Computed values

LDA predicts that CaAg₂In [P4/mmm, tetragonal] has an energy of formation of -0.24 eV per atom.
r2SCAN predicts that AgRbBi₂S₄ [C2, monoclinic] has an energy of formation of -0.54 eV per atom.
r2SCAN predicts that double perovskite Ba2ScNbO6 [Fm-3m] has an energy of formation of -3.43 eV per atom.
PBEsol predicts that ordered K₀.₅Li₀.₅NbO₃ [R3m, rhombohedral] has an energy of formation of -2.56 eV per atom.
r²SCAN+rVV10 predicts that ordered Hf₀.₅Zr₀.₅STe [P3m1, trigonal] has an energy of formation of -1.43 eV per atom.
PBEsol gives SnGe₂C₂ [Imm2, orthorhombic] an energy of formation of 1.07 eV per atom.
PBEsol gives WNbC₂ [Pmm2, orthorhombic] an energy of formation of -0.21 eV per atom.
AM05 gives Cs₅F₄I [C2/m, monoclinic] an energy of formation of -2.61 eV per atom.
LDA predicts that Au₃SbSe₄ [P4̄3m, cubic] has an energy of formation of 0.20 eV per atom.
HSE06 gives ordered Hg₀.₅Zn₀.₅PbTe₂ [C2/m, monoclinic] an energy of formation of -0.29 eV per atom.
PET-OMat-S (machine-learned potential) gives K3SH [Pm-3m] an energy of formation of -0.64 eV per atom.
In the lab, NbNi3 (Pmmn) shows a formation enthalpy of -130 kJ/mol (give or take 0.049, by calorimetry). HSE06 predicts that NbNi₃ [Pm3̄n, cubic] has an energy of formation of -0.18 eV per atom.